We ran rSCAN on a (1 1 0) slab of CaSrPCl (space group P4/mmm, #123) (9.1 Å film) and found that its calculated minimum direct band gap is 1.147 eV.
We ran HSE06@PBE on TaAlO4 (space group I-4m2, #119) and found that its calculated minimum direct band gap is 4.431 eV.
When ordered Ge0.5Si0.5O2 (space group C222_1, #20) is calculated with PBE+D3, the calculated minimum direct band gap is 4.509 eV.
We ran HSE06@PBE on the (11-20) surface of Ga3P2As (space group P3m1) (3.9 Å film) and found that its calculated minimum direct band gap is 2.679 eV.
We ran PBE+D3(BJ) on a (1 0 0) slab of ordered Sn0.5Ge0.5O2 (space group Cmmm, #65) (9.7 Å film) and found that its calculated minimum direct band gap is 0.579 eV.
When a (10-10) slab of wurtzite MgTe (space group P6_3mc, #186) (11.9 Å film) is calculated with HSE06@PBE, the calculated minimum direct band gap is 3.289 eV. Measurements on bulk MgTe (β, wurtzite, P63mc) find a band gap of 3.49 eV (direct).
When Al2AsP (space group P3m1) is calculated with HSE06@PBE, the calculated minimum direct band gap is 2.684 eV.
When a (1 1 0) slab of ZnO (space group F-43m, #216) (8.2 Å film) is calculated with HSE06@PBE, the calculated minimum direct band gap is 2.821 eV. Experimentally, bulk ZnO (zinc blende, F-43m) has a band gap of 3.27 eV.
We ran GGA-PBE on ScYCl6 (space group R3, #146) and found that its calculated minimum direct band gap is 4.026 eV.
When a (1 1 0) slab of chalcopyrite MgGeP2 (6.1 Å film) is calculated with HSE06@PBE, the calculated minimum direct band gap is 1.270 eV. As measured, bulk MgGeP2 (sphalerite, F-43m) has a band gap of 2.0 eV.
When a (0 1 0) slab of gamma-AlH3 (11.1 Å film) is calculated with r²SCAN, the calculated minimum direct band gap is 3.406 eV. In the lab, bulk AlH3 (R-3c) shows an optical gap of 3.72 eV (powder, UV-vis diffuse reflectance absorption edge).
We ran LDA on a (1 1 0) slab of zinc blende Si0.5Ge0.5 (5.9 Å film, hydrogen-capped) and found that its calculated minimum direct band gap is 1.424 eV.
We ran PBE+D3(BJ) on a sheet of W2S3Se (space group P2/m) (1 layer) and found that its calculated minimum direct band gap is 1.821 eV.
We ran HSE on ScInNP (space group R3m, #160) and found that its calculated minimum direct band gap is 1.376 eV.
When a (1 1 0) slab of ordered Hf0.5Zr0.5O2 (space group I4_1/a, #88) (5.4 Å film) is calculated with HSE06@PBE, the calculated minimum direct band gap is 4.753 eV.
We ran non-SCC DFTB+LJ (tight binding) on a 2D slab of BN (space group Fmm2, #42) (5 layers) and found that its calculated minimum direct band gap is 3.932 eV. Experimentally, BN (hexagonal (h-BN), P63/mmc) has a smallest direct gap of 6.45 eV (film, doped, 300 K, photocurrent excitation spectroscopy).
When the (0001) surface of CaMg2Sb2 (space group P-3m1) (7.5 Å film) is calculated with PBE+D3(BJ), the calculated minimum direct band gap is 1.646 eV.
When the (100) surface of SnSi2Ge3 (space group Pmn21) (4.0 Å film, hydrogen-capped) is calculated with HSE, the calculated minimum direct band gap is 2.801 eV.
We ran HSEsol on rhombohedral GeTe and found that its calculated minimum direct band gap is 1.061 eV.
We ran HSE on a (11-20) slab of ordered Cd0.5Hg0.5Te (space group R3m, #160) (9.2 Å film) and found that its calculated minimum direct band gap is 1.646 eV.
We ran HSE06@PBE on a (1 1 0) slab of Li4NH (space group I4_1/a, #88) (5.1 Å film) and found that its calculated minimum direct band gap is 2.668 eV.
When SnF2 (space group Fm-3m, #225) is calculated with HSE06@PBE, the calculated minimum direct band gap is 4.496 eV.
We ran BLYP on a sheet of WMoTe4 (space group Cm) (3 layers) and found that its calculated minimum direct band gap is 0.965 eV.
When a (1 1 0) slab of pyrite-type ZnSe2 (6.7 Å film) is calculated with HSE06@PBE, the calculated minimum direct band gap is 1.577 eV.
We ran HSE06@PBE on a 2D slab of ordered InSe0.5S0.5 (space group P-3m1, #164) (1 layer) and found that its calculated minimum direct band gap is 2.522 eV.
When a (0 0 1) slab of TiGe2O6 (space group C2, #5) (5.8 Å film) is calculated with r2SCAN+rVV10, the calculated minimum direct band gap is 2.992 eV.
When the (11-20) surface of NaNCO (space group R3m) (5.2 Å film) is calculated with HSE06@PBE, the calculated minimum direct band gap is 5.714 eV.
We ran PBE0@PBE on CdYRbAs2 (space group Cmc2_1, #36) and found that its calculated minimum direct band gap is 2.043 eV.
When a (1 0 0) slab of AlB2N3 (space group I-4m2, #119) (4.1 Å film) is calculated with PW91 (remark: doubtful: the gap is so narrow that the bands may be crossed or inverted), the calculated minimum direct band gap is 0.062 eV.
We ran GGA-PBEsol on a (1 1 0) slab of ordered PbS0.5Se0.5 (space group P4/mmm, #123) (6.0 Å film) and found that its calculated minimum direct band gap is 1.260 eV. When bulk PbS0.5Se0.5 (alloy, Fm-3m) is measured, the band gap is 0.33 eV (300 K).
When a 2D slab of BiSbSeTe2 (space group C2/m, #12) (2 layers) is calculated with PBE+D3, the calculated minimum direct band gap is 0.532 eV.
We ran HSE06@PBE on a (1 0 0) slab of t-HfO2 (12.4 Å film) and found that its calculated minimum direct band gap is 5.258 eV. Experiment gives bulk HfO2 (phase not stated) a smallest direct gap of 5.9 eV.